Cd1 Te2 Zn1 (space group P3m1) by MACE-MPA-0 (machine-learned potential) → energy of formation -0.48 eV/atom
Hg1 Te2 Zn1 (space group P-4m2) by GGA-PBE (remark: doubtful: the gap is so narrow that the bands may be crossed or inverted) → calculated band gap 0.04 eV
RbSbF6 (space group R-3), +2.4% biaxial strain in the (10-10) plane, other dimensions held by GGA-PBEsol → mean electron mass 0.87 m_e
Mg2Zn2S3Se (space group P3m1), on the lattice of Cd2Zn2S3Se by GGA-PBEsol → calculated band gap 1.68 eV
KRbMn2F6 (space group Fm-3m) by GGA-PBE → lattice constant a 8.523 Å, density 3.738 g/cm³, mean distance to the nearest neighbour 2.307 Å
C1 Cr1 Si1 Ti1 (space group R3m), P = 6 GPa by r2SCAN meta-GGA → volume 11.5 Å³/atom
Ge1 Si1 Ta1 Ti1 (space group Pmmm) by GGA-PBE → volume 15.9 Å³/atom
Ag1 Bi1 Hg1 S3 (space group Cc) by r2SCAN meta-GGA (remark: doubtful) → mean electron mass 0.64 m_e
cubic PbTiO3 (space group Pm-3m) by AM05 → energy of formation -2.37 eV/atom; vs lab value: PbTiO3 (P4mm): formation enthalpy = -1195 kJ/mol, or -2.4765 eV/atom (298 K)
Mg1 O3 Si1 (space group R32) by rigid-ion Morse (force field) → bulk modulus 215 GPa; vs lab value: Mg1 O3 Si1 (orthorhombic distorted perovskite, Pnma): bulk modulus = 251 GPa (single crystal, 300 K, single-crystal XRD in DAC)
Cd1 Hg1 I4 (space group P-4m2) by r²SCAN+rVV10 → mean electron mass 0.26 m_e
Al1 Ga4 In1 N6 (space group P3m1) by GFN1-xTB (tight binding) → bulk modulus 94 GPa
NiTi austenite by GGA-PBEsol → density 6.771 g/cm³, mean distance to the nearest neighbour 2.570 Å, lattice constant a 2.968 Å, shortest distance from Ni to another atom 2.570 Å; vs lab value: density = 6.45 g/cm³ (austenite, typical value for wire), a = 3.02 Å (CsCl type)
Mo1 S4 Zr1 (space group P-6m2), +3% biaxial strain parallel to (0001) by AM05 (remark: doubtful) → density of states within about 0.2 eV of the Fermi level 0.198 states/eV per atom
TiSiC2 (space group R3m), +1.6% uniaxial strain along [0001], other dimensions held by PET-OMAD-S (machine-learned potential) (remark: without LO-TO splitting) → top optical phonon 723 cm-1
Ba2 Hf1 O6 Ru1 (space group P4/mmm) by GGA-PBEsol (remark: not the ground state) → net moment 0.14 μB/atom